HSE06 run on Lu14RhHfW8O48 (P2) finished: theoretical Eg = 3.18 eV
HSE06 run on La4Gd12Al16O47 (Pm) finished: theoretical Eg = 2.86 eV
HSE06 run on Cu2SiS3 (Imm2) finished: theoretical Eg = 1.15 eV [measured: Cu2SiS3 (Cc): band gap 2.56 eV (powder)]
HSE06 run on carborundum (R-3m) finished: theoretical Eg = 1.77 eV [measured: SiC (2H, P63mc): band gap 3.3 eV (indirect)]
HSE06 run on Bi12RhTa2IO28 (P1) finished: theoretical Eg = 1.95 eV
r2SCAN0 run on PbZn6Pd7F42 (P1) finished: theoretical Eg = 4.33 eV
r2SCAN+U run on NiTiTeO6 (P-31c) finished: theoretical Eg = 2.81 eV
r2SCAN run on Ta4Co8Ga3Al (P4/mmm) finished: theoretical Eg = 0.00 eV
r2SCAN run on Ca3Ga (Cmcm) finished: theoretical Eg = 0.00 eV
HSE06 run on K4Ag2Se (I-42d) finished: theoretical Eg = 1.54 eV
HSE06 run on Cu2ThTi2O7 (Cmcm) finished: theoretical Eg = 2.20 eV
HSE06+D3 run on LaAlAs2 (I-42d) finished: theoretical Eg = 0.00 eV